| compound | symmetry | system | functional | theoretical band-gap energy [eV] | experiment |
|---|---|---|---|---|---|
| B2 iron monosilicide | - | +2% biaxial strain in the (110) plane | HSE12s | 0.00 | unstrained FeSi (P213): band gap 0.06 eV (electrical transport) |
| Ru2Ga2Ge | No. 164 | - | DFT-HSE06 | 0.00 | - |
| ZnAlAsSe | No. 160 | - | evGW0@PBEsol | 2.54 | - |
| ordered In0.2Ga0.6Al0.2N | No. 160 | -1.6% biaxial strain in the (0001) plane | DFT-HSE06 | 1.94 | - |
| HfSeH2 | R3m | - | HSE12s | 1.13 | - |
| Ti2NbAl9 | Fmmm | - | DFT-r2SCAN | 0.00 | - |
| titanium monoaluminide | No. 62 | - | DFT-HSE06 | 0.00 | TiAl (P4/mmm): band gap 0 eV (metallic, no gap) |
| Al2S2Te | No. 109 | - | r²SCAN0 | 4.52 | - |
| SrAgP | No. 194 | on the lattice of BaAgP | DFT-r2SCAN | 0.15 | - |
| lithium aluminum tetrafluoride | No. 65 | - | DFT-HSE06 | 10.15 | - |
| H3SBr | No. 160 | +3% uniaxial strain along [1-100], other dimensions held | HSE06+D3 | 5.66 | - |
| BeZn3S4 | No. 160 | +2.4% uniaxial strain along [1-100] | LMBJ | 4.04 | - |